Calculated properties

1. GaZn3Hf2 in Pmm2, orthorhombic: MACE-MPA-0 (machine-learned potential) bulk modulus 109 GPa
2. Sn2ZrS4Se2 in P3m1: MACE-MPA-0+D3(BJ) (machine-learned potential) lowest zone-center optical phonon frequency (negative if imaginary) 21.34 1/cm
3. In4P3As in P3m1, trigonal, ε = +2.4% along [0001], all other strain components zero: PET-MAD-S 1.6 (machine-learned potential) (remark: without LO-TO splitting) highest-frequency Γ mode without LO–TO splitting 318 1/cm
4. ZnRh5 in P4/mmm, tetragonal: PBEsol lowest zone-center optical phonon frequency (negative if imaginary) 91.25 1/cm
5. In4AuPd in P4/mmm, tetragonal: PBEsol lowest zone-center optical phonon frequency (negative if imaginary) 66.54 1/cm, basal-plane ρ_e-ph at 300 K 6.617 μΩ cm, phonon-limited resistivity along the c axis at 300 K 7.202 μΩ cm, e-ph coupling constant 0.335, electron MFP at 300 K 16.46 nm
6. Zn3BeS4 in I-42m, tetragonal: r2SCAN mean atomic volume 18.1 Å³ per atom
7. SrC2 in P42/mnm, tetragonal: rev-vdW-DF2 heat of formation -0.03 eV per atom; vs experimental value: SrC2 (tetragonal, I4/mmm): formation enthalpy -84.5 kJ/mol, or -0.292 eV/atom (298 K)
8. Zn6S3Se2Te in P-4m2, tetragonal: HSE06 calculated energy band gap 2.00 eV
9. TiTlAuAg2Se4 in P-42m, tetragonal: PBEsol low-frequency dielectric constant 10.4
10. Zn2Hg2BeTe5 in R3m, rhombohedral: r2SCAN harmonic average of the effective mass of holes over crystal directions 0.162 m0
11. SnAlNaS4 in I-4, tetragonal: HISS calculated energy band gap 4.57 eV
12. SnCaBa in P4/nmm, tetragonal: PBEsol G_H 16.42 GPa, Hill-averaged Young's modulus 41.40 GPa, single-crystal elastic constant C11 53.63 GPa, single-crystal elastic constant C12 9.53 GPa, single-crystal elastic constant C13 21.00 GPa, single-crystal elastic constant C33 50.07 GPa
13. MnCo2Al3 in P4/mmm: PBEsol lowest zone-center optical phonon frequency (negative if imaginary) 168.8 1/cm
14. HfZr3O8 in I-42m: r2SCAN lowest zone-center optical phonon frequency (negative if imaginary) 72.93 1/cm, isotropic average of the lattice thermal conductivity tensor at 300 K 3.596 W/(m K), basal-plane (⊥ c) lattice thermal conductivity at T = 300 K 3.883 W/(m K), κ_L along the c axis at 300 K 3.022 W/(m K), average κ_L at 300 K (isotopically pure) 3.601 W/(m K)
15. Pd6GeSi2 in P-62m, hexagonal: SevenNet-0 (machine-learned potential) (remark: doubtful: it relaxed to a cell whose proportions differ from the given one's by over 8%) single-crystal elastic constant C44 34.39 GPa, Hill-averaged Poisson ratio 0.436, speed of sound (longitudinal, polycrystalline) 4.426 km s⁻¹, polycrystalline shear wave velocity 1.491 km s⁻¹, Debye temperature from elastic constants 204.9 K
16. WTi3 in Pm-3n, cubic: WC density of electronic states g(E) within roughly 0.2 eV on either side of the Fermi level 2.022 states/eV per atom
17. Cs3RbPd2H8 in P-4: PBEsol bulk modulus 13 GPa
18. Au2Mo3V3 in R32, rhombohedral: r2SCAN mean atomic volume 15.2 Å³ per atom
19. Ca3Mg2SrBa6 in Imm2, orthorhombic: r2SCAN speed of sound (longitudinal, polycrystalline) 2.655 km s⁻¹, polycrystalline shear wave velocity 1.549 km s⁻¹, Debye temperature from elastic constants 140.8 K
20. SnHgK2Se4 in I-42m, tetragonal: r2SCAN unit cell dimension a 8.120 angstrom, c 7.053 angstrom, theoretical density 5.095 g/cm^3, mean nearest-neighbor separation 2.794 angstrom, shortest Se–neighbor distance in the first coordination shell 2.555 angstrom, maximum distance from Se to its first-shell neighbors 2.735 angstrom; vs experimental value: a = 8.068, c = 6.95 Å (diffraction); SnHgK2Se4 (tetragonal): density 5.256 g/cm³ (calculated from X-ray cell)
21. ZnMg5O6 in P4/mmm, tetragonal, (001) biaxial strain, ε = +2%: rigid-ion Morse (force field) mean atomic volume 9.7 Å³ per atom
22. GaIn4P2Sb3 in R3m, rhombohedral, ε_biax = +2.4% in the (0001) plane, all other strains zero: PBEsol total energy per atom referenced to zero strain 12.32 meV per atom, half-trace of the in-plane stress tensor (compression negative) 2.630 GPa
23. Pb3Cd2S3Se2 in Imm2, orthorhombic: r2SCAN lowest zone-center optical phonon frequency (negative if imaginary) -41.93 1/cm
24. CdMgO2 in R-3m, rhombohedral: PBEsol (remark: without LO-TO splitting) highest-frequency Γ mode without LO–TO splitting 494 1/cm
25. Zn3CdS2Se2 in R3m, rhombohedral: PBEsol (remark: without LO-TO splitting) highest-frequency Γ mode without LO–TO splitting 319 1/cm
26. D022 Al3Nb, (110) biaxial strain, ε = -1.6%: LDA density of electronic states g(E) within roughly 0.2 eV on either side of the Fermi level 0.159 states/eV per atom, average electron speed at the Fermi level 2.881 10⁵ m/s
27. AuNaC2 in P4/mmm, tetragonal: HSE06 calculated energy band gap 2.09 eV
28. Pt2RuSc3 in C2/m, monoclinic: r2SCAN unit cell dimension a 8.128 angstrom, b lattice parameter 4.493 angstrom, c 5.629 angstrom, theoretical density 10.13 g/cm^3, mean nearest-neighbor separation 2.774 angstrom, average distance between Ru and its 8 nearest neighbours 2.807 angstrom
29. In3PSb2 in Imm2, orthorhombic: LDA (remark: without LO-TO splitting) highest-frequency Γ mode without LO–TO splitting 311 1/cm
30. FeB in P-6m2, +2.25% biaxial strain in the (11-20) plane: HSE06 mean atomic volume 8.1 Å³ per atom; vs experimental value: unstrained FeB (Pnma): volume 8.23 Å³/atom (300 K, diffraction)
31. AlCrH6 in R-3, rhombohedral: r2SCAN mean atomic volume 8.4 Å³ per atom
32. CaSrBa2O4 in P2/m, monoclinic: r2SCAN O-site bond length averaged over the 6 nearest neighbours 2.636 angstrom